Computed values

[PET-OMat-S (machine-learned potential)] trigonal As3 Bi1 Ga2 In2 (P3m1, trigonal): stiffness matrix element C44 = 17.38 GPa, Poisson's ratio νH in the Hill approximation = 0.319, polycrystalline longitudinal elastic wave velocity vl = 3.403 km/s, isotropic aggregate VS = 1.754 km/s, Debye temperature (elastic) = 190.3 K
[Stillinger-Weber (force field)] Cd4SeTe3 (P-4m2): stiffness matrix element C44 = 25.79 GPa, Poisson's ratio νH in the Hill approximation = 0.290, polycrystalline longitudinal elastic wave velocity vl = 3.565 km/s, isotropic aggregate VS = 1.937 km/s, Debye temperature (elastic) = 202.0 K
[PET-OMat-S (machine-learned potential)] rhombohedral C1 Mo1 Si1 Zr1 (R3m, rhombohedral): stiffness matrix element C44 = 14.08 GPa, Poisson's ratio νH in the Hill approximation = 0.414, polycrystalline longitudinal elastic wave velocity vl = 5.613 km/s, isotropic aggregate VS = 2.144 km/s, Debye temperature (elastic) = 296.3 K
[MACE-MPA-0 (machine-learned potential)] Li2Mg4CoAu (R-3m): stiffness matrix element C44 = 24.53 GPa
[PET-OMat-S (machine-learned potential)] PtCo3Si4 (R3): stiffness matrix element C44 = 70.82 GPa
[PBEsol] gold (Au): stiffness matrix element C44 = 35.08 GPa, Poisson's ratio νH in the Hill approximation = 0.435, polycrystalline longitudinal elastic wave velocity vl = 3.278 km/s, isotropic aggregate VS = 1.110 km/s, Debye temperature (elastic) = 146.2 K; vs measured: C44 = 42 GPa (cubic, single crystal, 296.5 K), Poisson's ratio = 0.42 (fcc), longitudinal speed of sound = 3240 m/s (293 K, hard-drawn), transverse speed of sound = 1.2 km/s (polycrystal, 295 K), Debye temperature = 165 K (fcc)
[MACE-MPA-0 (machine-learned potential)] tetragonal SrCuO2: stiffness matrix element C44 = 42.49 GPa, Poisson's ratio νH in the Hill approximation = 0.260, polycrystalline longitudinal elastic wave velocity vl = 5.867 km/s, isotropic aggregate VS = 3.341 km/s, Debye temperature (elastic) = 463.3 K
[PET-OMAD-S (machine-learned potential)] hexagonal gallium tin nitride (GaSn2N) (P63/mmc, hexagonal): stiffness matrix element C44 = 15.37 GPa, Poisson's ratio νH in the Hill approximation = 0.347, polycrystalline longitudinal elastic wave velocity vl = 3.508 km/s, isotropic aggregate VS = 1.696 km/s, Debye temperature (elastic) = 213.8 K
[PBEsol] trigonal Hg2 Se3 Te3 Zn4 (P3m1, trigonal) (remark: doubtful): stiffness matrix element C44 = 16.80 GPa, Poisson's ratio νH in the Hill approximation = 0.344, polycrystalline longitudinal elastic wave velocity vl = 3.393 km/s, isotropic aggregate VS = 1.655 km/s, Debye temperature (elastic) = 184.2 K
[SevenNet-0 (machine-learned potential)] TiMoSi (P-62m): stiffness matrix element C44 = 58.09 GPa, Poisson's ratio νH in the Hill approximation = 0.370, polycrystalline longitudinal elastic wave velocity vl = 6.074 km/s, isotropic aggregate VS = 2.755 km/s, Debye temperature (elastic) = 373.6 K
[PET-MAD-S 1.6 (machine-learned potential)] trigonal indium scandium aluminum nitride (In2ScAlN4) (P3m1, trigonal), cell parameters taken from In2GaAlN4: stiffness matrix element C44 = 44.17 GPa
[MACE-MPA-0 (machine-learned potential)] hexagonal lithium rubidium sulphate (RbLiSO4) (P63, hexagonal): stiffness matrix element C44 = 21.29 GPa, Poisson's ratio νH in the Hill approximation = 0.277, polycrystalline longitudinal elastic wave velocity vl = 4.610 km/s, isotropic aggregate VS = 2.559 km/s, Debye temperature (elastic) = 338.2 K
[PET-OMat-S+D3(BJ) (machine-learned potential)] trigonal ordered HfS1.6Se0.4 (P-3m1, trigonal): stiffness matrix element C44 = 14.25 GPa, Poisson's ratio νH in the Hill approximation = 0.220
[SevenNet-l3i5 (machine-learned potential)] tetragonal sodium lanthanum titanate (NaLaTi2O6) (P4/mmm, tetragonal): stiffness matrix element C44 = 76.68 GPa
[SevenNet-0 (machine-learned potential)] Au3Cu3In2Sn (P3m1) (remark: doubtful: it relaxed to a cell whose proportions differ from the given one's by over 8%): stiffness matrix element C44 = 4.81 GPa
[PBE] Al5N2PAs2 (R3m): stiffness matrix element C44 = 39.23 GPa, Poisson's ratio νH in the Hill approximation = 0.366, Vickers hardness HV from an empirical formula = 4.051 GPa, polycrystalline longitudinal elastic wave velocity vl = 6.218 km/s, isotropic aggregate VS = 2.858 km/s, Debye temperature (elastic) = 370.1 K
[LDA] CdI2-type zirconium(IV) selenide, cell parameters taken from SnSe2: stiffness matrix element C44 = 14.24 GPa, Poisson's ratio νH in the Hill approximation = 0.195
[SevenNet-0 (machine-learned potential)] trigonal vanadium iron carbide (VFeC) (P3m1, trigonal): stiffness matrix element C44 = 59.04 GPa
[PBEsol] CaF2-type Al2Pt: stiffness matrix element C44 = 46.12 GPa, Poisson's ratio νH in the Hill approximation = 0.365, polycrystalline longitudinal elastic wave velocity vl = 4.905 km/s, isotropic aggregate VS = 2.263 km/s, Debye temperature (elastic) = 294.4 K
[MACE-MPA-0+D3(BJ) (machine-learned potential)] tetragonal Ge1 Sb8 Si3 Zn4 (P-4, tetragonal): stiffness matrix element C44 = 26.91 GPa, Poisson's ratio νH in the Hill approximation = 0.360, polycrystalline longitudinal elastic wave velocity vl = 3.945 km/s, isotropic aggregate VS = 1.844 km/s, Debye temperature (elastic) = 204.8 K
[PET-OMat-S (machine-learned potential)] hexagonal lanthanum platinum boride (LaPt3B) (P6/mmm, hexagonal): stiffness matrix element C44 = 24.87 GPa, Poisson's ratio νH in the Hill approximation = 0.264, polycrystalline longitudinal elastic wave velocity vl = 3.156 km/s, isotropic aggregate VS = 1.788 km/s, Debye temperature (elastic) = 227.3 K
[SevenNet-l3i5 (machine-learned potential)] NaEuZn2 (P4/mmm) (remark: not the ground state): stiffness matrix element C44 = 13.96 GPa, Poisson's ratio νH in the Hill approximation = 0.277, polycrystalline longitudinal elastic wave velocity vl = 2.568 km/s, isotropic aggregate VS = 1.426 km/s, Debye temperature (elastic) = 161.2 K
[SevenNet-l3i5 (machine-learned potential)] rhombohedral mercury lead oxide (HgPbO3) (R32, rhombohedral): stiffness matrix element C44 = 21.38 GPa, Poisson's ratio νH in the Hill approximation = 0.406, polycrystalline longitudinal elastic wave velocity vl = 3.674 km/s, isotropic aggregate VS = 1.458 km/s, Debye temperature (elastic) = 198.2 K
[SevenNet-0 (machine-learned potential)] tetragonal cobalt iridium silicide (Co2IrSi6) (I4/mmm, tetragonal): stiffness matrix element C44 = 30.53 GPa
[PBEsol] simple cubic Bi (Pm-3m): stiffness matrix element C44 = 4.62 GPa, Poisson's ratio νH in the Hill approximation = 0.351; vs measured: Bi (α-As type, R-3m): Poisson's ratio = 0.33
[PET-OMAD-S (machine-learned potential)] NbAgSi2 (P4/nmm): stiffness matrix element C44 = 72.77 GPa
[MACE-MPA-0 (machine-learned potential)] rhombohedral magnesium manganese aluminum selenide (Mg2Mn3AlSe8) (R-3m, rhombohedral): stiffness matrix element C44 = 14.81 GPa, Poisson's ratio νH in the Hill approximation = 0.370, polycrystalline longitudinal elastic wave velocity vl = 4.248 km/s, isotropic aggregate VS = 1.929 km/s, Debye temperature (elastic) = 227.4 K
[PBE+D3(BJ)] CuAu-I-type GaAs0.5Sb0.5, cell parameters taken from Ga2PSb: stiffness matrix element C44 = 49.22 GPa
[PBEsol] CsCl-type CdLa (Pm-3m): stiffness matrix element C44 = 36.04 GPa, Poisson's ratio νH in the Hill approximation = 0.338, polycrystalline longitudinal elastic wave velocity vl = 3.198 km/s, isotropic aggregate VS = 1.584 km/s, Debye temperature (elastic) = 172.6 K
[SevenNet-l3i5 (machine-learned potential)] trigonal Al3 As1 P1 Sb1 (P3m1, trigonal): stiffness matrix element C44 = 25.79 GPa
[MACE-MPA-0 (machine-learned potential)] Mn2FeNi (P4/mmm): stiffness matrix element C44 = 130.4 GPa, Poisson's ratio νH in the Hill approximation = 0.290, polycrystalline longitudinal elastic wave velocity vl = 5.277 km/s, isotropic aggregate VS = 2.872 km/s, Debye temperature (elastic) = 416.4 K
[PET-OMat-S (machine-learned potential)] rhombohedral Cl1 Cr2 Sb1 (R-3m, rhombohedral): stiffness matrix element C44 = 8.33 GPa, Poisson's ratio νH in the Hill approximation = 0.427, polycrystalline longitudinal elastic wave velocity vl = 3.319 km/s, isotropic aggregate VS = 1.187 km/s, Debye temperature (elastic) = 144.2 K